compound, space group, case, method, remark, calculated lowest direct band-gap energy E_dir [eV], measured
Ga2AlP3, P3m1, (0001) plane strained biaxially by +2%, HSE, -, 2.404, -
orthorhombic cadmium diphosphide, -, "-1.5% [010] uniaxial strain, lateral dimensions fixed", evGW0@r2SCAN, -, 2.567, "unstrained CdP2 (P43212): band gap = 2.02 eV (single crystal, 293 K)"
W2CrS4Se2, P3m1, -, PBEsol+SOC, -, 0.745, -
In5AlSb5As, P3m1, -, r2SCANh, -, 0.243, -
half-Heusler TiPtGe, F-43m, -1.5% biaxial strain in the (110) plane, HSE, -, 2.503, -
GeSi7, P-4m2, "-4.5% uniaxial strain along [001], other dimensions held", r2SCAN+rVV10, doubtful: the gap is so narrow that the bands may be crossed or inverted, 0.287, -
HfSn2S2Se4, P3m1, -, HISS, -, 1.964, -
Mg3Cd4S5Se2, R3m, same cell size and shape as Mg3Zn4S5Se2, GGA-PBEsol, -, 1.742, -
Mg3Hg5S6Se2, P3m1, -, HSE, -, 0.608, -
InBr, Cmcm, on the lattice of InI, TASK, -, 3.517, "unstrained InBr (Cmcm): smallest direct gap = 2.33 eV (2 K, polarised reflection)"
2H-chromium disulfide, P6_3/mmc, sheared by +3.6% between the [11-20] and [0001] axes, r2SCANh, -, 1.565, -
Pb4MgS3Se2, I4mm, -, DD-r2SCANH, -, 1.366, -
Mg2Cd4S3Se3, P2/m, -, HSE, -, 1.464, -
Sr2TaNbO7, Cm, "-4.5% biaxial strain in (001), no Poisson relaxation", B1WC, -, 5.812, -
SnSi4, Imm2, -, PBE0, -, 1.654, -
ScTlSe2, P6_3/mmc, same cell size and shape as YTlSe2, r²SCAN, -, 1.494, -